DFT results

GeSiW (Cmcm, No. 63) | PBEsol | lattice parameter a: 4.611 Å | b: 8.010 Å | c-axis lattice parameter: 4.604 Å | mass density: 11.12 g/cm³ | mean nearest-neighbour distance: 2.633 Å | shortest interatomic distance d_min: 2.632 Å
AlCNbTi (P-3m1, No. 164), vanadium atom occupying a Nb lattice site, 25% V doping | PBEsol | lattice parameter a: 3.039 Å | c-axis lattice parameter: 13.66 Å | mean distance between the dopant and its 3 nearest neighbours: 2.034 Å | relative variation of the volume per atom: -2.402 %
ordered InP0.5As0.5 (P3m1, No. 156), Si_As (site 2 of 3), substituted fraction x = 1/9 | LDA | lattice parameter a: 4.175 Å | c-axis lattice parameter: 20.69 Å | mean distance between the dopant and its 4 nearest neighbours: 2.526 Å | relative variation of the volume per atom: -0.313 %
Al3Ga2InN6 (P3m1, No. 156), S_N (site 6 of 6), substituted fraction x = 1/18 | PBEsol | lattice parameter a: 3.229 Å | c-axis lattice parameter: 16.04 Å | mean distance between the dopant and its 3 nearest neighbours: 2.291 Å | relative variation of the volume per atom: 4.437 %
CdCr6Ge (Pm-3, No. 200) | PBEsol | lattice parameter a: 4.630 Å | mass density: 8.316 g/cm³ | mean nearest-neighbour distance: 2.217 Å | mean Cd–neighbor distance (12 nearest neighbors): 2.640 Å
ordered PbS0.5Se0.5 (P3m1, No. 156) | PBEsol | lattice parameter a: 5.041 Å | c-axis lattice parameter: 6.017 Å | mass density: 6.589 g/cm³ | mean nearest-neighbour distance: 2.910 Å | shortest interatomic distance d_min: 2.910 Å
RuCu2Al6 (P-3m1), Mn substituting for Cu, 1 in 8 | PBEsol | lattice parameter a: 4.051 Å | c-axis lattice parameter: 10.19 Å | mean distance between the dopant and its 8 nearest neighbours: 2.494 Å | relative variation of the volume per atom: 0.306 %
titanium orthosilicate (TiSiO4) (Cmmm, No. 65), F_O (next to 2 Si and 1 Ti), 25% F doping | PBE | lattice parameter a: 6.190 Å | b: 6.698 Å | c-axis lattice parameter: 2.842 Å | mean distance between the dopant and its 3 nearest neighbours: 2.096 Å | relative variation of the volume per atom: 5.413 %
ordered Si0.5Ge0.5 (Pnma, No. 62), N_Ge, substituted fraction x = 1/16 | PBE | lattice parameter a: 6.429 Å | b: 3.905 Å | c-axis lattice parameter: 6.750 Å | mean distance between the dopant and its 4 nearest neighbours: 2.075 Å | relative variation of the volume per atom: -3.900 %
Fe3MnNi12 (P4/mmm, No. 123), Co_Ni (site 2 of 5), 8.33% Co doping | PBEsol | lattice parameter a: 3.481 Å | c-axis lattice parameter: 14.05 Å | mean distance between the dopant and its 12 nearest neighbours: 2.483 Å | relative variation of the volume per atom: -0.295 %
Nb2AlC MAX phase (P63/mmc) | PBE | lattice parameter a: 3.118 Å | c-axis lattice parameter: 13.94 Å | mass density: 6.364 g/cm³ | mean nearest-neighbour distance: 2.359 Å | shortest interatomic distance d_min: 2.187 Å; vs lab value: a = 3.107, c = 13.888 Å (polycrystal, aluminium-poor samples), density = 6.5 g/cm³
LaNiC2, (010) film, about 9 Å thick (on the ordered crystal's own axes) | PBE | lattice parameter a: 3.991 Å | b: 6.142 Å | mean nearest-neighbour distance: 1.834 Å | distance between the outermost atomic planes: 7.895 Å
FeSi-type ruthenium monosilicide, Al_Ru, 12.5% Al doping | PBEsol | lattice parameter a: 4.696 Å | mean distance between the dopant and its 13 nearest neighbours: 2.678 Å | relative variation of the volume per atom: 0.363 %
wurtzite ZnSe (P63mc) | PBEsol | lattice parameter a: 3.979 Å | c-axis lattice parameter: 6.540 Å | mass density: 5.345 g/cm³ | mean nearest-neighbour distance: 2.441 Å | shortest interatomic distance d_min: 2.441 Å; vs lab value: a = 4.003, c = 6.54 Å (single crystal), density = 5.266 g/cm³ (wurtzite)
thenardite-type silver sulfate | r²SCAN | lattice parameter a: 5.560 Å | b: 10.97 Å | c-axis lattice parameter: 12.52 Å | mass density: 5.424 g/cm³ | mean nearest-neighbour distance: 1.733 Å | mean S–neighbor distance (4 nearest neighbors): 1.484 Å; vs lab value: a = 5.82 Å (oF56, on the paper's own axes), density = 5450 kg/m³ (302 K)
ScAl2GaO6 (R3) | r²SCAN | lattice parameter a: 4.953 Å | c-axis lattice parameter: 13.52 Å
AlGa5N6 (P31m, No. 157) | PBE | lattice parameter a: 5.547 Å | c-axis lattice parameter: 5.211 Å | mass density: 5.497 g/cm³ | mean nearest-neighbour distance: 1.940 Å | shortest interatomic distance d_min: 1.904 Å
As2MnO8Sn (C2/m, No. 12) | PBE | lattice parameter a: 8.383 Å | b: 5.617 Å | c-axis lattice parameter: 6.925 Å | mass density: 4.602 g/cm³ | mean nearest-neighbour distance: 1.771 Å | interaxial angle β in the conventional cell: 92.42 deg
lautite (CuAsS) (Pnma) | PBEsol | lattice parameter a: 11.28 Å | b: 3.765 Å | c-axis lattice parameter: 5.377 Å | mass density: 4.959 g/cm³ | mean nearest-neighbour distance: 2.269 Å | shortest interatomic distance d_min: 2.261 Å; vs lab value: a = 11.356, b = 3.754, c = 5.453 Å (diffraction, on the paper's own axes); CuAsS (lautite, Pna21): density = 4.9 g/cm³ (measured)
ordered In0.5Ga0.25Al0.25Sb (P1, No. 1), Ge_Ga, substituted fraction x = 1/4 | r²SCAN | lattice parameter a: 4.515 Å | b: 7.792 Å | c-axis lattice parameter: 7.790 Å | mean distance between the dopant and its 4 nearest neighbours: 2.735 Å | relative variation of the volume per atom: 0.945 %
WSSe (P-6m2) | r2SCAN+D3(BJ) | lattice parameter a: 3.230 Å | c-axis lattice parameter: 25.51 Å
TaNb2WC2 (P3m1) | PBE | lattice parameter a: 3.118 Å | c-axis lattice parameter: 9.767 Å
ZrTiN2 (R-3m) | PBE | lattice parameter a: 3.137 Å | c-axis lattice parameter: 30.65 Å
ordered Sn0.5Si2.5N4 (Pm, No. 6) | r²SCAN | lattice parameter a: 7.716 Å | b: 2.985 Å | c-axis lattice parameter: 7.855 Å
Mg2Cd2HgTe5 (C2) | r²SCAN | lattice parameter a: 14.55 Å | b: 6.523 Å | c-axis lattice parameter: 10.30 Å | mass density: 5.324 g/cm³ | mean nearest-neighbour distance: 2.809 Å | interaxial angle β in the conventional cell: 134.8 deg
BiO3Ru (R3c, No. 161) | PBE | lattice parameter a: 5.793 Å | c-axis lattice parameter: 12.75 Å | mass density: 9.628 g/cm³ | mean nearest-neighbour distance: 2.128 Å | shortest interatomic distance d_min: 2.065 Å
Li2NbO6Sb (R3, No. 146), Pb_Li (6-fold site), substituted fraction x = 1/8 | PBE | lattice parameter a: 5.324 Å | c-axis lattice parameter: 13.89 Å | mean distance between the dopant and its 6 nearest neighbours: 2.519 Å | relative variation of the volume per atom: 6.040 %
O6STe (R-3, No. 148) | PBEsol | lattice parameter a: 4.657 Å | c-axis lattice parameter: 12.25 Å
ordered Ga0.75Al0.25As (Pmm2, No. 25), Ge_Ga (site 2 of 2), substituted fraction x = 1/12 | PBEsol | lattice parameter a: 4.038 Å | b: 8.069 Å | c-axis lattice parameter: 5.705 Å | mean distance between the dopant and its 4 nearest neighbours: 2.510 Å | relative variation of the volume per atom: 0.976 %
ordered Hf0.2Ti0.8N (I4/m, No. 87) | PBE | lattice parameter a: 6.825 Å | c-axis lattice parameter: 4.329 Å
BiGe2SbSe5 (Cm, No. 8) | PBEsol | lattice parameter a: 12.65 Å | b: 5.686 Å | c-axis lattice parameter: 8.987 Å | mass density: 6.139 g/cm³ | mean nearest-neighbour distance: 2.641 Å | mean Sb–neighbor distance (6 nearest neighbors): 2.860 Å
Se (C2), under +2% of biaxial strain in the (11-20) plane | PBEsol | lattice parameter a: 7.172 Å | b: 3.943 Å | c-axis lattice parameter: 5.238 Å